DFT results

Ni2V4O9 (C2/c)
functional: r2SCAN+U+rVV10
computed band gap: 0.86 eV

Cd₂ZnSe₃ (Cmc2₁)
functional: DFT-HSE06
computed band gap: 1.78 eV
experimental value: Cd2ZnSe3 (alloy, P63mc): band gap 1.99 eV (295 K, photoluminescence)

Ba₅Bi₂O₂ (P4/mmm)
functional: DFT-HSE06
computed band gap: 0.71 eV

Y₂SiSe (I4₁/amd)
functional: DFT-HSE06
computed band gap: 0.00 eV

Sr3Al2O6 (Pa-3)
functional: DFT-HSE06
computed band gap: 5.70 eV
experimental value: band gap 6.3 eV

InAsS₄ (I4̄)
functional: DFT-r2SCAN
computed band gap: 2.25 eV

BaSr₂(PO₄)₂ (R3̄m)
functional: DFT-HSE06
computed band gap: 7.37 eV

Co5Ge3 (C2/c)
functional: DFT-r2SCAN
computed band gap: 0.00 eV

Cu₂MgSnTe₄ (I4̄2m)
functional: DFT-HSE06
computed band gap: 0.83 eV

LiCaGe₂ (Pnma)
functional: DFT-r2SCAN
computed band gap: 0.00 eV

Ba₂HOI (P3m1)
functional: r2SCAN+rVV10
computed band gap: 3.54 eV

Cd2ZnS3 (Cmc21)
functional: DFT-r2SCAN
computed band gap: 1.87 eV

YIn3S6 (R3)
functional: DFT-HSE06
computed band gap: 2.08 eV

wolframite InTaO₄ (P2/c)
functional: DFT-HSE06
computed band gap: 5.31 eV

CaY₂Te₄ (P2/m)
functional: evGW0
computed band gap: 2.05 eV

Cs₂NaTlF₆ (Fm3̄m)
functional: DFT-HSE06
computed band gap: 5.66 eV

V₆O₁₃ (C2/m)
functional: r2SCAN+U
computed band gap: 0.00 eV
experimental value: V6O13 (phase not stated): band gap 0.12 eV (100 K, insulating phase, approximate, angle-integrated photoemission gap, soft X-ray photoemission)

Na2CaI4 (Cmmm)
functional: r2SCAN+rVV10
computed band gap: 4.45 eV

elpasolite Rb₂KScF₆
functional: DFT-r2SCAN
computed band gap: 7.43 eV

Cu₄O₃ (I4₁/amd)
functional: DFT-r2SCAN
computed band gap: 0.60 eV
experimental value: Cu4O3 (paramelaconite, I41/amd): optical gap 1.75 eV (298 K, approximate, sputtered film, direct allowed transition assumed, Tauc plot)

CaGd₄O₇ (P1̄)
functional: DFT-HSE06
computed band gap: 5.30 eV

FeTi₂O₅ (Cmcm)
functional: DFT-HSE06
computed band gap: 2.03 eV

W₄MoO₁₂ (C2/m)
functional: DFT-HSE06
computed band gap: 0.00 eV

Cs₂Hg₃I₈ (Cm)
functional: DFT-HSE06
computed band gap: 2.70 eV

BaLaAuS₃ (Cmcm)
functional: G0W0 with spin-orbit coupling
computed band gap: 2.78 eV

Al₂SiTe (I4̄2d)
functional: DFT-HSE06
computed band gap: 1.59 eV

Sc₃VO₆ (Ia3̄)
functional: r2SCAN+U+rVV10
computed band gap: 1.74 eV

KZnAs (P6₃/mmc)
functional: DFT-HSE06
computed band gap: 1.24 eV

Ga₂Si₂O₇ (P2₁/c)
functional: DD-r2SCANH with spin-orbit coupling
computed band gap: 7.76 eV

forsterite (Mg₂SiO₄) (Pnma)
functional: DFT-HSE06
computed band gap: 6.70 eV
experimental value: optical gap 7.5 eV (forsterite, single crystal, onset of absorption, possibly excitonic, band gap may be higher, optical transmission)

LiAlSi₃O₈ (P1̄)
functional: DFT-HSE06
computed band gap: 7.22 eV

O3-NaScO₂
functional: DFT-r2SCAN
computed band gap: 4.58 eV